Ge3Bi2SeTe5 [R3m]; rVV10; lowest optical phonon frequency at Γ (imaginary shown as negative) 23.58 1/cm
CdSnGe2P4 [I-4], on the lattice of CdZnGe2P4; r²SCAN; electronic DOS in a window of about ±0.2 eV centered on the Fermi energy 0.533 states/eV per atom
CaWS4 [I41/a]; SevenNet-0+D3(BJ) (machine-learned potential); bulk modulus K 39 GPa
CuRh2Ba [#166]; rev-vdW-DF2; volume 23 Å³/atom
AgAuSe2 [C2/m], on the lattice of AgAuS2; HSE06; electronic DOS in a window of about ±0.2 eV centered on the Fermi energy 0.071 states/eV per atom
Sn2InCu6Rh3 [#12]; HSE06; calculated bandgap 0.0 eV
chalcostibite CuSbS2, ε_[100] = +3%, uniaxial; r²SCAN; a-axis lattice constant 6.265 Å; b 3.776 Å; c lattice constant 14.45 Å; theoretical density 4.846 g cm⁻³; nearest-neighbor distance averaged over all atoms 2.338 Å; shortest Cu–neighbor distance in the first coordination shell 2.293 Å [experimental value: CuSbS2 (Pnma): a = 6.018, b = 3.796, c = 14.495 Å (diffraction, on the paper's own axes); unstrained CuSbS2 (chalcostibite, Pnma): density = 5.011 g/cm³ (calculated from X-ray cell)]
PbHfS3Te [#156], keeping the HfSnS3Te lattice; rVV10; lowest optical phonon frequency at Γ (imaginary shown as negative) 18.86 1/cm
Pb3Sn2Se4Te [R3m], +2.25% shear strain between [0001] and [1-100]; r²SCAN; nearest-neighbor distance averaged over all atoms 2.968 Å; shortest Sn–neighbor distance in the first coordination shell 2.900 Å; distance from tin to the furthest atom in its first coordination sphere 3.233 Å
TiTa2Si3C6 [#156], [0001]–[11-20] shear strain: +1.2%; HSE06; electronic DOS in a window of about ±0.4 eV centered on the Fermi energy 0.248 states/eV per atom; strain energy per atom 0.237 meV atom⁻¹; τ 0.628 GPa
Cu4YLa [#216], keeping the LaYRu4 lattice; WC; calculated bandgap 0.0 eV
Ni2YbSi2 [#139], biaxially strained by -1.5% in the (100) plane; HSE06; volume 15 Å³/atom
CdBe3Se2Te2 [#42]; SG4; bulk modulus K 62 GPa
Co2LiSi [#225]; HISS (remark: without LO-TO splitting); highest optical phonon frequency at Γ 581 1/cm
Ti3S2Se4 [#164]; TM; electronic DOS in a window of about ±0.2 eV centered on the Fermi energy 0.240 states/eV per atom
Ba2Au4ZnGaIn2 [C222], +2% biaxial strain in the (001) plane, other dimensions held; HSE12s; calculated bandgap 0.0 eV
SnCrO4 [#198]; PBEsol; volume 14 Å³/atom
ordered SrZn1.5Cd0.5O3 [#5]; HSE06 (remark: without LO-TO splitting); highest optical phonon frequency at Γ 628 1/cm
InAuTe2 [#1], biaxially strained by +0.8% in the (001) plane; r²SCAN; distance from indium to the furthest atom in its first coordination sphere 2.957 Å; strain component in the direction normal to (001) -0.630 %
AlZnBaSi2 [#119]; r2SCAN+SOC; electronic DOS in a window of about ±0.2 eV centered on the Fermi energy 0.368 states/eV per atom
NbHf2C3 [#12]; PBEsol; calculated bandgap 0.0 eV
LaSe2 [#71], biaxially strained by +1.5% in the (010) plane; optB88-vdW; strain energy per atom 3.111 meV atom⁻¹; mean biaxial stress (tension positive) 1.086 GPa
AlAu2MgCa [#119]; r²SCAN; intrinsic resistivity at 300 K 14 uOhm cm
K2TeO3 [#9]; PBEsol; bulk modulus K 24 GPa